Simulation summary

Formula; Space group; Case; experiment; Functional; Remark; Result
Sc3NiCu2; Cmmm, orthorhombic; biaxial ε∥ = -1.5%, (001) plane; -; r²SCAN+rVV10; doubtful; E_strain 3.164 meV per atom
Co6ZnGaSi4; P6/mmm, hexagonal; -; -; HSE06; -; spin polarization near the Fermi level -25.86 %
V6Mo; R-3; +3% biaxial strain in the (0001) plane, other dimensions held; -; r²SCAN; without LO-TO splitting; highest-frequency Γ mode without LO–TO splitting 225 cm^-1
Co3RuPd4Si4; I-42m, tetragonal; -; -; PBEsol; -; bulk modulus B 205 GPa
CrAs2 (chromium diarsenide); P-6m2, hexagonal; -; -; RPA@r²SCAN; -; E_f -0.08 eV per atom
Nb3Pd2; I4/mmm, tetragonal; (001) in-plane biaxial strain of +3%, no out-of-plane cell relaxation; -; TPSS; -; DOS within ~0.2 eV of EF 0.872 states/eV per atom
FePtNi10; C2/m, monoclinic; -2.4% uniaxial deformation along [010], cell otherwise fixed; -; r²SCAN+rVV10; -; theoretical band gap 0.00 eV
MgZn7O8; P3m1, trigonal; biaxial ε∥ = -1.5%, (0001) plane; -; PBEsol; -; "E_strain 3.565 meV per atom; mean in-plane stress σ∥ (positive = tensile) -3.244 GPa"
Rb2MnCl4Br2; I4/mmm, tetragonal; -; -; PBEsol+U; -; largest on-site spin moment 3.523 Bohr magnetons
PdSnTe2; R-3m, rhombohedral; -; -; r²SCAN; -; resistivity ρ at 300 K 20.6 μΩ·cm
Ir2P2TeS; P21; -; -; HSE06; -; theoretical band gap 1.75 eV
Be2Cd2Se3S; Cm, monoclinic; at the lattice parameters of Be2Zn2Se3S; -; r²SCAN; -; "lowest Γ-point phonon frequency excluding acoustic modes (imaginary reported as negative) 26.53 cm^-1; relative permittivity εr (electronic contribution, averaged over directions) 6.101; directionally averaged long-wavelength refractive index 2.470"
WMoPt2; P4/mmm, tetragonal; -; -; AM05; doubtful: it includes the strain energy of another functional's geometry; ΔE relative to Pmm2 65.01 meV per atom
Sc3AlN4; I4/mmm, tetragonal; (001) in-plane biaxial strain of +1%, no out-of-plane cell relaxation; -; PBEsol; -; theoretical minimum direct band gap 0.297 eV
Rb2AuF; R-3m, rhombohedral; -; -; PBEsol; -; "orientationally averaged effective hole mass (harmonic average) 1.909 m0; Hill shear modulus 7.71 GPa; VRH Young's modulus 20.26 GPa; elastic constant C11 24.17 GPa; elastic constant C12 11.71 GPa"
FeAl (iron monoaluminide); Imma, orthorhombic; biaxial ε∥ = +2%, (001) plane; unstrained FeAl (Pm-3m): volume = 12.32 Å³/atom (diffraction); MS-PBEl; doubtful: it relaxed to a cell whose proportions differ from the given one's by over 8%; volume 13.2 Å^3/atom
Cu4AgAl5; P4/mmm, tetragonal; -; -; PET-OMat-S (machine-learned potential); -; "elastic constant C44 19.42 GPa; isotropic Poisson ratio (VRH) 0.393; longitudinal acoustic velocity (polycrystalline average) 4.855 km s⁻¹; polycrystalline transverse sound velocity 2.042 km s⁻¹; Debye temperature from elastic wave velocities 285.1 K"
CdHgZn2S4; P-42m, tetragonal; -; -; Stillinger-Weber (force field); -; volume 22.2 Å^3/atom
Cs2Sn2Cl5I; Amm2, orthorhombic; (001) in-plane biaxial strain of +2%, no out-of-plane cell relaxation; -; HSE06; -; theoretical band gap 2.15 eV
Rb2BaSnI6; R3, rhombohedral; -; -; r²SCAN; -; "D_calc 3.846 g/cm³; nearest-neighbor distance averaged over all atoms 3.312 Å; a 8.923 Å; lattice constant c 22.32 Å; Rb–neighbour distance averaged over the 6 closest atoms 3.737 Å"
Sr5Te4Se; C2/m, monoclinic; -; -; SevenNet-0 (machine-learned potential); -; volume 36.7 Å^3/atom
L12 MnPd3; -; -; -; HSE06; -; net magnetization 1.30 μB/atom
Co3GaAl2; P4/mmm, tetragonal; -; -; MACE-MPA-0 (machine-learned potential); -; E_f -0.50 eV per atom
Na2GeClBr3; Immm, orthorhombic; -; -; MACE-MPA-0 (machine-learned potential); -; lowest Γ-point phonon frequency excluding acoustic modes (imaginary reported as negative) -86.12 cm^-1